First-principles data

[PBE+U] Zn4CrAlO7 in P6_3/mmc: volume = 11.4 Å³ per atom
[PBE+D3(BJ)] CuSn2ZnO4 in P4mm, pressurized to 2 GPa: volume = 13.9 Å³ per atom
[PBE] NiPd in Pm-3m: energy of formation = 0.07 eV per atom
[PET-OMat-S (machine-learned potential)] PdMn in Pm-3m, pressurized to 10 GPa: volume = 14.3 Å³ per atom [expt.: PdMn (Pm-3m) at ambient pressure: volume = 15.63 Å³/atom (diffraction)]
[PBE] HfSc3N4 in Pm-3m, uniaxial strain ε = -1.5% along [001]: volume = 11.4 Å³ per atom
[PBEsol] ordered In0.5Al0.5N in P3m1: lattice constant a = 3.307 Å, lattice constant c = 5.449 Å, density = 5.464 g/cm³, mean distance to the nearest neighbour = 1.953 Å
[r2SCAN] Sr3HfTiO7 in I4mm, ε_biax = +1% in the (110) plane: hole mass (harmonic mean over directions) = 1.457 m_e, energy relative to the unstrained cell = 2.286 meV/atom, mean in-plane stress, positive in tension = 2.808 GPa
[WC] Heusler LiAg2In in Fm-3m (remark: without LO-TO splitting): top optical phonon = 310 cm⁻¹
[PET-MAD-S 1.6 (machine-learned potential)] shandite-type Pd3Pb2S2, uniaxial strain ε = +1% along [11-20]: energy relative to the unstrained cell = 0.226 meV/atom, uniaxial stress, positive in tension = 0.394 GPa
[SevenNet-0 (machine-learned potential)] magnesium monoxide, ε_biax = +2.4% in the (001) plane: energy relative to the unstrained cell = 7.867 meV/atom, mean in-plane stress, positive in tension = 5.313 GPa
[SCAN] NbW2Mo in Pm: density of states within about 0.4 eV of the Fermi level = 0.412 states/eV per atom
[LDA] CaFeO2 in P4/mmm: density of states within about 0.2 eV of the Fermi level = 0.435 states/eV per atom, mean Fermi velocity = 3.935 10⁵ m/s, spin polarisation near the Fermi level = -54.64 %, largest spin moment on one atom = 2.317 μB
[GW (G0W0 from LDA)] cubic perovskite lead metastannate: calculated band gap = 3.01 eV [expt.: PbSnO3 (Fd-3m): band gap = 2.8 eV (powder, UV-vis diffuse reflectance)]
[PBE+D3(BJ)] TeSe5 in P1: energy relative to the C2 order with 33% unlike pairs = -7.217 meV/atom
[PBEsol] L12 lanthanum tristannide in Pm-3m, +2.25% strain along the [001] axis, no transverse cell relaxation (remark: doubtful): density of states within about 0.2 eV of the Fermi level = 0.609 states/eV per atom, mean Fermi velocity = 5.987 10⁵ m/s
[LDA] ordered Ga0.5Al1.5O3 in R3: calculated band gap = 5.14 eV [expt.: Ga0.5Al1.5O3 (alloy, R-3c): band gap = 7.88 eV (film, XPS energy-loss onset)]
[PET-OMat-S (machine-learned potential)] TiPt2NiSi4 in Pm, +1.6% biaxial strain in the (010) plane: volume = 14.8 Å³ per atom
[PBEsol] Al3P2As in Imm2: energy of formation = -0.52 eV per atom
[PBEsol] Li2MgPb in Fm-3m: bulk modulus = 33 GPa
[PBE] ordered HgSe0.25S0.25Te0.5 in P4/mmm (remark: doubtful: it includes the strain energy of another functional's geometry): energy of formation = -0.01 eV per atom
[PET-OMat-S (machine-learned potential)] Be3CoO4 in I-42m: bulk modulus = 173 GPa
[SevenNet-0 (machine-learned potential)] Hf2Ti2VN5 in R3m: bulk modulus = 257 GPa
[PBEsol] K4GaTaCl12 in R-3m (remark: doubtful): mean electron mass = 1.63 electron masses
[PET-MAD-S 1.6 (machine-learned potential)] Sb4Te2Se in R-3m (remark: doubtful: it relaxed to a cell whose proportions differ from the given one's by over 8%; without LO-TO splitting): top optical phonon = 180 cm⁻¹